Computed values

Compound; Space group; expt.; Theory; Mean atomic volume [Å3/atom]
Ca₂Cu₄Mg; I4/mcm, tetragonal; -; DFT-r2SCAN; 20.5
Br₂HgMg; R-3m, rhombohedral; -; r2SCAN+rVV10; 31.9
C17H15BrF3NO3; P21; -; r2SCAN+rVV10; 10.4
KBiCu2S3; P-1; -; DFT-r2SCAN; 22.4
C₁₀H₁₆O₄; P2₁, monoclinic; -; r2SCAN+rVV10; 7.9
KTlAg2I4; I222; -; r2SCAN+rVV10; 37.0
Ta3AlN; Cmcm; -; DFT-r2SCAN; 14.4
Br₆HgK₂Zn; R3, rhombohedral; -; r2SCAN+rVV10; 32.5
Cu₂MnPt₈; C2/m, monoclinic; -; DFT-r2SCAN; 14.6
Ni4PdN; C2/c; -; DFT-r2SCAN; 10.7
Ca₂Se₃Sn; Immm, orthorhombic; -; r2SCAN+rVV10; 26.4
Ga₄In₅Zn; C2/m, monoclinic; -; DFT-r2SCAN; 22.2
OPtSc₄Sn; Cmcm, orthorhombic; -; DFT-r2SCAN; 19.1
PuCm₆O₁₂; R-3, rhombohedral; -; r2SCAN+U; 15.2
Ca₂Ga₄PtZn₃; P-4m2, tetragonal; -; DFT-r2SCAN; 18.7
BiFeO₃ (bismuth ferrite); C2/c, monoclinic; BiFeO3 (R3c): volume 12.46 Å³/atom (298 K, diffraction); r2SCAN+U; 12.4
AgBr₆NbRb; P-31c, trigonal; -; r2SCAN+rVV10; 34.2
HfTiZn2; P4/mmm; -; DFT-r2SCAN; 16.4
Ca₃(BO₃)₂ (calcium orthoborate); Pnnm, orthorhombic; Ca3(BO3)2 (R-3c): volume 11.59 Å³/atom (diffraction); DFT-r2SCAN; 12.4
La₅O₁₂Pd₂; C2/m, monoclinic; -; DFT-r2SCAN; 15.3
Cu₂GaY₂; C2/c, monoclinic; -; DFT-r2SCAN; 19.5
AgAl₂AuTe₄; I-4, tetragonal; -; r2SCAN+rVV10; 29.9
Ca₂La₃Sn₄; P2₁/c, monoclinic; -; DFT-r2SCAN; 33.5
CuAuSi; Fmmm; -; DFT-r2SCAN; 15.8
CaS₈Zr₄; C2/m, monoclinic; -; DFT-r2SCAN; 24.4
C₆H₃₄B₂₀N₂O₂; P-1, triclinic; -; r2SCAN+rVV10; 8.7
Ag₂AuF₆; P2₁/c, monoclinic; -; DFT-r2SCAN; 15.0
Cu₄Mg₂O₂₁V₆; P1, triclinic; -; DFT-r2SCAN; 13.3
Cu₂GaLa₃; Cmmm, orthorhombic; -; DFT-r2SCAN; 25.1
Ga₃Pd₂Sr₃; Cmcm, orthorhombic; -; DFT-r2SCAN; 25.1
KTl2TiBr6; P-1; -; r2SCAN+U+rVV10; 33.2
Ca₂PPd₆; R-3m, rhombohedral; -; DFT-r2SCAN; 17.3